First-principles data

Crystal  Space group  measured  Theory  Remark  Formation energy from the elements [eV atom⁻¹]
SnSSe  Pmn21  -  r²SCAN+D3(BJ)  -  -0.51
SrPt2SiGe  I4mm  -  GGA-PBEsol  -  -0.83
orthorhombic Pt2PbSn  Fdd2  -  r2SCAN meta-GGA  -  -0.46
tetragonal LuAgS2  I4_1md  -  PET-OMat-S (machine-learned potential)  -  -1.30
rhombohedral Mg2YBiO6  R3  -  rSCAN  -  -2.56
orthorhombic NiPt2  Cmmm  -  r2SCAN meta-GGA  -  -0.09
FePtAl2  P4/mmm  -  SevenNet-0 (machine-learned potential)  -  -0.77
orthorhombic CoCuAl2  Cmme  -  PET-OMat-S (machine-learned potential)  -  -0.38
trigonal RbCuInF6  P-31c  -  r2SCAN meta-GGA  -  -2.51
rhombohedral CrFe3  R-3m  -  DFT-LDA  doubtful: it includes the strain energy of another functional's geometry  0.06
tetragonal RbGaHf2O6  P4/mmm  -  GGA-PBEsol  -  -2.73
Cu4In3Sb  Cmmm  -  PET-OMat-S (machine-learned potential)  -  0.20
rhombohedral VGaS2  R-3m  -  r2SCAN meta-GGA  -  -0.72
CaAu4P2  R-3m  -  SOGGA  -  -0.27
rhombohedral Ag3In2Sn3  R-3m  -  WC  -  0.06
tetragonal Mn2IrNi3Ga2  P-4m2  -  HSE06 hybrid DFT  doubtful: it includes the strain energy of another functional's geometry  -0.45
tetragonal Na2SiMoN4  I-4  -  r2SCAN meta-GGA  -  -0.78
cubic BiTe  F-43m  BiTe (P-3m1): formation enthalpy = -34 kJ/mol (298 K, EMF of concentration cells)  optB86b-vdW  doubtful: it includes the strain energy of another functional's geometry  0.28
rhombohedral WCo4NiSi9  R3m  -  r²SCAN+rVV10  doubtful: it includes the strain energy of another functional's geometry  -0.35
orthorhombic Rb2CdPb  Cmcm  -  WC  doubtful: it includes the strain energy of another functional's geometry  -0.15
rhombohedral Sr3Bi2  R-3  -  r2SCAN meta-GGA  -  -1.12
rhombohedral Hf2Si5C7  R3m  -  GGA-PBEsol  -  -0.10
Nb6PdGa  P-3  -  GGA-PBEsol  -  -0.22
GaAl4N2As3  I-4m2  -  SG4  -  -0.34